Calculated properties

When stannite-type Cu2HgSiTe4 (temperature: 600, bands: hse06, carriers: holes, doping: 19) is calculated with r2SCAN's bands fitted to HSE06's (with spin-orbit coupling), the band gap used in the calculation (HSE06 with spin-orbit coupling) is 0.64 eV. When TlBaAl3O6 [P-43m] is calculated with DFT (r2SCAN), the elastic shear modulus is 33 GPa and the Young's modulus of elasticity is 73 GPa. When GaN [No. 184] is calculated with DFT (r2SCAN), the heat of formation is -0.45 eV atom⁻¹. In the lab, GaN (P63mc) shows a formation enthalpy of -0.54 eV/atom. We ran r2SCAN's bands fitted to HSE06's (with spin-orbit coupling) on alpha-O4SnW and found that its band gap used in the calculation (HSE06 with spin-orbit coupling) is 2.05 eV. We ran r2SCAN+rVV10 on the (011) surface of CsRbK2Pd2P4 [Amm2] (remark: may be polar) and found that its surface formation energy is 0.49 J/m^2. We ran optB86b-vdW on FIn [No. 160] and found that its average volume per atom is 21.4 Å^3/atom. When cubic O3Re [No. 221] is calculated with r2SCAN, with independent particles, the k (film, λ = 193 nm) is 0.59 and the film refractive index at 193 nm is 1.24. We ran r2SCAN, quasi-harmonic to first order on h-MgO and found that its α_V/3 at room temperature (r2SCAN) is 8.4 ppm/K, its r²SCAN mean coefficient of linear thermal expansion (CLTE) between 300 and 1000 K is 10.6 ppm/K, its mode-averaged Grüneisen parameter at room temperature calculated with the r²SCAN functional is 1.22 and its thermal pressure coefficient αK_T at room temperature calculated with r²SCAN is 3.32 MPa/K. As measured, MgO (Fm-3m) has a linear thermal expansion coefficient of 11 10⁻⁶/K (polycrystal, 293 K) and a Grüneisen parameter of 1.52 (295 K, from measured expansion).